HSE06 predicts that Bi₂La₂Cs₂S (space group I4/mmm) has a theoretical band gap of 0.00 eV.
LDA predicts that the (101) surface of CaTaGe (space group P4/nmm) (7.2 Å film) has a theoretical band gap of 0.00 eV.
HSE06 gives the (100) surface of HfGeS (space group P4/nmm) (slab thickness = 5.4 Å) a theoretical band gap of 0.00 eV.
HSE06 gives the (100) surface of CdKAs (space group P4/nmm) (slab thickness = 6.8 Å) a theoretical band gap of 0.80 eV.
HSE06 predicts that TiZrMg₂O₆ (space group P2₁/c) has a theoretical band gap of 4.59 eV.
HSE06 predicts that FeMoV₂ (space group Fm3̄m) has a theoretical band gap of 0.00 eV.
EV93 gives MoGe (space group P213) a theoretical band gap of 0.00 eV.
MS-PBEl predicts that a (110) slab of Ru₂TiGe (approximately 8 Å thick) has a theoretical band gap of 0.00 eV.
HSE06 gives Cd₄KRbCs₂Sb₄ (space group C2/m) a theoretical band gap of 0.80 eV.
HISS+SOC predicts that the (001) surface of HfIn₂Cl₂Br₄ (space group C2/m) (slab thickness = 11.9 Å) has a theoretical band gap of 4.08 eV.
HSEsol predicts that GeSi₅C₂ (space group P3m1) has a theoretical band gap of 0.00 eV.
TM predicts that ZnPS₃ (space group P1̄) has a theoretical band gap of 3.04 eV. As measured, ZnPS3 (C2/m) has a band gap of 3.5 eV.
r2SCAN gives the (112̄0) surface of Cu₃Ag₅ (space group R3m) (slab thickness = 4.2 Å) a theoretical band gap of 0.00 eV.
HSE06+D3 gives InGa5Se5S (space group Cm) a theoretical band gap of 1.86 eV.
HSE06 predicts that the (100) surface of BaCu8P4 (space group P-1) (5.0 Å film) has a theoretical band gap of 0.00 eV.
HSE06 predicts that the (112̄0) surface of GaCdAsS (space group R3m) (slab thickness = 8.1 Å) has a theoretical band gap of 2.34 eV.